Simulation summary

Sc2HfTaRu4 in R-3m; r2SCAN; shear modulus: 102 GPa; Young's modulus: 261 GPa
Cs2RbLuH6 in Fm-3m; r2SCAN; calculated band gap: 3.31 eV
tetragonal Ca3Mg2WSi2O12 in I4_1/acd, #142; HSE06; calculated least direct gap: 4.24 eV
triclinic Y8AgIn7O24 in P-1, #2; G₀W₀@r²SCAN, before the exciton; calculated band gap by G0W0, before the exciton: 2.42 eV
monoclinic Pb6S5 in C2/m, #12; r²SCAN+rVV10; bulk modulus: 48 GPa
Si9P4S12 in P-43m, no spin; HSE06; calculated band gap: 3.96 eV
La4Pt9Ga24 in C2/m, (001) surface; r2SCAN; surface energy: 1.14 J/m2
cubic Zr4Pt4In3Te in P-43m, #215, neutral indium vacancy (VIn), In-rich; r2SCAN; formation energy: 2.80 eV
cubic Fe7Ni8Si8 in F-43m, #216; r2SCAN; largest atomic moment: 3.08 μB; magnetisation: 0.89 T; size of the spin polarisation at Fermi level: 100 %; lead of parallel spins over the best other order: 56 meV per magnetic atom
MnN in P63/mmc; r2SCAN; shear modulus: 104 GPa; Young's modulus: 266 GPa
rhombohedral BaAgAl4Si2 in R-3m, #166; r2SCAN; surface energy of the lowest termination of the easiest face: 0.88 J/m²; work function of the lowest termination of the easiest face: 1.68 eV
monoclinic NaLi2Ni2O4 in C2/m, #12; r²SCAN+U; shear modulus: 44 GPa; Young's modulus: 109 GPa
monoclinic Sc4Hf2C5 in C2/m, #12; r2SCAN; net magnetic moment: 0.00 μB/atom
triclinic Cs4BiSbO5 in P-1, #2; r²SCAN+rVV10; formation energy: -1.58 eV/atom
tetragonal Ti4N5H in I4, #79; r2SCAN; net magnetic moment: 0.00 μB/atom
cubic Na16W7TeO32 in P-43m, #215, (110)-oriented surface; r2SCAN; surface energy: 0.68 J/m2
orthorhombic Ti2TaO2N in Amm2, #38; r2SCAN; formation energy: -2.31 eV/atom
PbTa2PS2 in P-6m2; r2SCAN; shear modulus: 34 GPa; Young's modulus: 91 GPa
monoclinic NaTaWO6 in C2/c, #15; HSE06; calculated band gap: 3.37 eV
SrHfN2 in P4/nmm, start: r²SCAN, carriers: holes; G₀W₀@r²SCAN, with spin-orbit coupling where it matters, at 300 K; density-of-states mass of the holes by G0W0: 0.89 mₑ
orthorhombic Gd2S3 in Pnma, #62; HSE06; volume: 22.2 Å³/atom; vs observed: volume 22.06 Å³/atom (293 K, diffraction)
orthorhombic TiTa3Si2 in Cmmm, #65; r2SCAN; density: 11.30 g/cm³; energy above competing phases: -10 meV/atom; cohesive energy: 6.97 eV/atom; states at Fermi level: 0.61 per eV per atom
Mn3PdO8·4H2O in P-1; r²SCAN+rVV10; shear modulus: 25 GPa; Young's modulus: 61 GPa
orthorhombic SnWO4; r²SCAN+U; net magnetic moment: 0.00 μB/atom